compound	symmetry	system	functional	remark	top zone-centre optical mode [1/cm]	measured
CdGa2GeAs4	I-42m, No. 121	using the CdGa2SnAs4 cell parameters	DFT (r2SCAN)	without LO-TO splitting	244	-
Pb3Si11	I-4m2, No. 119	-	DFT (r2SCAN)	without LO-TO splitting	469	-
FeNbO4 (iron(III) niobate)	Cmmm, No. 65	-	DFT (PBEsol)	not the ground state; without LO-TO splitting	731	FeNbO4 (monoclinic, ordered wolframite type, P2/c): highest zone-centre phonon 818 cm⁻¹ (powder, Raman)
WMo2	P-1, No. 2	ε_biax = +1.5% in the (010) plane	EAM (force field)	without LO-TO splitting	276	-
CuPd2Sn	Fm-3m	on the lattice of HfPd2Sn	PBEsol+D3(BJ)-ATM	without LO-TO splitting	135	-
Si13C	I-4m2, No. 119	using the Ge13C cell parameters	DFT (PBEsol)	without LO-TO splitting	485	-
V2IrC	R3m, No. 160	-	PET-OMAD-S (machine-learned potential)	without LO-TO splitting	733	-
NbSn3S8	P-3m1	at 1 GPa	r2SCAN+D3(BJ)	without LO-TO splitting	346	-
NbCoPtSi2	I-4m2, No. 119	-	DFT (PBEsol)	without LO-TO splitting	576	-
chalcopyrite silver aluminum sulfide	-	uniaxial strain ∥ [001]: +1%	DFT (r2SCAN)	without LO-TO splitting	440	-
Al2S2Se	Imm2, No. 44	-	DFT (PBEsol)	without LO-TO splitting	436	-
Zn6HfO8	Fm-3m, No. 225	-	SevenNet-l3i5 (machine-learned potential)	without LO-TO splitting	620	-
K2Li2ZrSe4	C2/m, No. 12	-	DFT (r2SCAN)	without LO-TO splitting	422	-
L11 PtCu	-	-	hybrid DFT (HSE06)	without LO-TO splitting	225	-
LaNiAl3	I-4m2, No. 119	using the LaNiGa3 cell parameters	hybrid DFT (HSE06)	without LO-TO splitting	423	-
Ag4Pt2GaGe	P-6m2, No. 187	-	SevenNet-l3i5 (machine-learned potential)	without LO-TO splitting	192	-
MoBr6	P-31m	at 3 GPa	DFT (LDA)	without LO-TO splitting	247	-
CdHgS2	I-42d, No. 122	-	DFT (r2SCAN)	without LO-TO splitting	282	-
Ta2TiSi2C5	P3m1	-4.5% biaxial strain in the (11-20) plane	DFT (r2SCAN)	without LO-TO splitting	838	-
MoO3 (molybdenum trioxide)	P6_3, No. 173	ε_biax = +1.2% in the (10-10) plane	DFT (PBEsol)	without LO-TO splitting	964	unstrained MoO3 (orthorhombic alpha, Pnma): highest zone-centre phonon 996 cm⁻¹ (300 K, micro-Raman)
Ir8PdPt	P4/m, No. 83	-	DFT (r2SCAN)	without LO-TO splitting	207	-
Ag3Pt	I4/mmm, No. 139	-	hybrid DFT (HSE06)	without LO-TO splitting	175	-
ZrPtPd2	Cmcm, No. 63	-	DFT (PBEsol)	without LO-TO splitting	208	-
LiLa2NbO6	P2_1/c, No. 14	[001], [010] shear strain component = +4.5%	DFT (r2SCAN)	without LO-TO splitting	718	-
ScRhGaAl4	P4/mmm, No. 123	-	hybrid DFT (HSE06)	without LO-TO splitting	364	-
Si3Ge5	R3m, No. 160	-	DFT (r2SCAN)	without LO-TO splitting	479	-
BeHg3TeS3	R3m, No. 160	-	hybrid DFT (HSE06)	without LO-TO splitting	499	-
NiCuTe	F-43m, No. 216	pressure: 20 GPa	DFT (PBEsol)	without LO-TO splitting	288	-
ScPt2Zn3	P6/mmm, No. 191	ε_biax = +1% in the (0001) plane	DFT (r2SCAN)	without LO-TO splitting	281	-
Cd2Cu	I4/mmm, No. 139	-	DFT (r2SCAN)	without LO-TO splitting	159	-
η-Ti3N2	R-3m, No. 166	-	DFT (PBEsol)	without LO-TO splitting	562	-
SnSiO4	Cmmm	+2% uniaxial strain along [001]	DFT (PBEsol)	without LO-TO splitting	822	-